the potassium lithium molybdenum oxide K2Li2MoO4 (C2/m, #12) was studied in HSE06 hybrid DFT (remark: doubtful), where its hole mass (harmonic mean over directions) equals 3.384 m_e.

Cs3SeO4F (I4/mcm, #140) was studied in r2SCAN meta-GGA (remark: doubtful), where its hole mass (harmonic mean over directions) equals 3.793 m_e.

Within r2SCAN meta-GGA, the copper mercury scandium selenide CuHg2ScSe4 (Cm, #8) is found to have a hole mass (harmonic mean over directions) of 0.901 m_e.

scheelite-type calcium molybdate was studied in DFT (PBEsol) (remark: doubtful), where its hole mass (harmonic mean over directions) equals 2.087 m_e.

Within DFT-LDA, N (nitrogen) (C2/c, #15) (at p = 4 GPa) is found to have a hole mass (harmonic mean over directions) of 3.193 m_e.

Within DFT-LDA, urea (CH4N2O) (at p = 6 GPa) is found to have a hole mass (harmonic mean over directions) of 3.552 m_e.

Within r2SCAN meta-GGA, K2Li2SeTe (P4mm, #99) (remark: doubtful: two programs disagree under PBEsol) is found to have a hole mass (harmonic mean over directions) of 0.789 m_e.

the molybdenum tungsten telluride MoW3Te8 (Imm2, #44) (biaxial ε∥ = -2%, (010) plane) was studied in r²SCAN+rVV10 (remark: doubtful), where its hole mass (harmonic mean over directions) equals 0.536 m_e.

Within MVS, Ba5Sb2OS (P4/mmm, #123) is found to have a hole mass (harmonic mean over directions) of 0.340 m_e.

Ga4Al2AsSb5 (C2, #5) (biaxial ε∥ = -1%, (001) plane) was studied in DFT (PBEsol), where its hole mass (harmonic mean over directions) equals 0.092 m_e, its energy relative to the unstrained cell equals 1.979 meV/atom and its mean in-plane stress, positive in tension equals -1.059 GPa.

Within SCAN, GaBN2 (R3m) is found to have a hole mass (harmonic mean over directions) of 0.556 m_e.

NaLiV2Se3S (C2/m) was studied in r2SCAN meta-GGA, where its hole mass (harmonic mean over directions) equals 1.200 m_e.

CH4 (methane) (I-43m, #217) was studied in HSE06+D3 (remark: doubtful: the pseudopotential, basis or grid may have caused an error), where its hole mass (harmonic mean over directions) equals 2.058 m_e.

wurtzite ZnS (P63mc) was studied in r2SCAN meta-GGA, where its hole mass (harmonic mean over directions) equals 0.497 m_e. When it is measured, the hole mass is 1.4 m_e (along c, top).

Within r²SCAN+rVV10, ZrS2 (zirconium disulfide) (P63mc, #186) is found to have a hole mass (harmonic mean over directions) of 0.829 m_e, a shear modulus (Hill average) of 22.45 GPa, a Young's modulus (Hill average) of 56.12 GPa, an elastic constant C11 of 141.1 GPa and an elastic constant C12 of 29.38 GPa.

Pb4CdSe2Te3 (R3m, #160) was studied in r2SCAN meta-GGA, where its hole mass (harmonic mean over directions) equals 0.238 m_e.

Within mBJ, SrNb2O6 (strontium metaniobate) (P-31m, #162) (under biaxial strain of -2.4% in the (0001) plane, other dimensions fixed) (remark: doubtful) is found to have a hole mass (harmonic mean over directions) of 1.516 m_e.

Within r2SCAN meta-GGA, BiGaSeO6 (P312, #149) is found to have a hole mass (harmonic mean over directions) of 0.574 m_e, a shear modulus (Hill average) of 72.07 GPa, a Young's modulus (Hill average) of 188.1 GPa, an elastic constant C11 of 294.6 GPa, an elastic constant C12 of 139.6 GPa and an elastic constant C13 of 99.56 GPa.

alpha-PbO2-type magnesium hydride (uniaxially strained by +1.6% along [010], zero transverse strain) was studied in DFT (PBEsol), where its hole mass (harmonic mean over directions) equals 1.102 m_e, its energy relative to the unstrained cell equals 0.550 meV/atom and its uniaxial stress, positive in tension equals 1.326 GPa.

Within SCAN+rVV10, TlGeSbBr6 (P312) is found to have a hole mass (harmonic mean over directions) of 0.527 m_e.

C3H9ClSi (P21/m, #11) (biaxial ε∥ = +1%, (100) plane) was studied in r²SCAN+D3(BJ) (remark: doubtful), where its hole mass (harmonic mean over directions) equals 2.130 m_e.

the sodium lithium zinc oxide NaLiZnO2 (P3m1, #156) (ε_[0001] = -2.4%, uniaxial) was studied in vdW-DF, where its hole mass (harmonic mean over directions) equals 1.173 m_e, its energy relative to the unstrained cell equals 2.203 meV/atom and its uniaxial stress, positive in tension equals -2.498 GPa.

LiCdBN2 (I-4m2, #119) was studied in r²SCAN+rVV10, where its hole mass (harmonic mean over directions) equals 0.893 m_e.

the barium strontium thallium iodide BaSrTl2I6 (R3, #146) (ε_[0001] = +4.5%, uniaxial) was studied in r2SCAN meta-GGA, where its hole mass (harmonic mean over directions) equals 0.888 m_e, its median energy of the optical transitions equals 6.226 eV, its energy relative to the unstrained cell equals 1.962 meV/atom and its uniaxial stress, positive in tension equals 0.300 GPa.

wurtzite BeO (P63mc) (-3.6% uniaxial strain along [1-100], other dimensions held) was studied in MS1, where its hole mass (harmonic mean over directions) equals 1.086 m_e, its energy relative to the unstrained cell equals 14.00 meV/atom and its uniaxial stress, positive in tension equals -17.83 GPa.

the niobium molybdenum oxide Nb2MoO8 (Cmm2, #35) (biaxial ε∥ = +3%, (001) plane) was studied in MGGAC, where its hole mass (harmonic mean over directions) equals 2.485 m_e.

the barium aluminum lead oxide BaAl2PbO6 (R-3, #148) was studied in DFT-LDA, where its hole mass (harmonic mean over directions) equals 1.764 m_e.

Hf2N2Se (P63/mmc) (+1.6% biaxial strain in the (0001) plane) was studied in r2SCAN meta-GGA, where its hole mass (harmonic mean over directions) equals 0.429 m_e, its energy relative to the unstrained cell equals 8.264 meV/atom and its mean in-plane stress, positive in tension equals 5.551 GPa.

ZrPtS4 (P2/m) (-1% biaxial strain in the (100) plane) was studied in rev-vdW-DF2, where its hole mass (harmonic mean over directions) equals 0.576 m_e, its energy relative to the unstrained cell equals 1.901 meV/atom and its mean in-plane stress, positive in tension equals -1.432 GPa.

Cs4RbAuO2Te (P4/mmm, #123) was studied in DFT (PBEsol) (remark: doubtful), where its hole mass (harmonic mean over directions) equals 1.655 m_e.

GaAl5P4As2 (Cm, #8) was studied in DFT-LDA, where its hole mass (harmonic mean over directions) equals 0.337 m_e.

Within MN12-L, AlN (Fm-3m) is found to have a hole mass (harmonic mean over directions) of 0.672 m_e.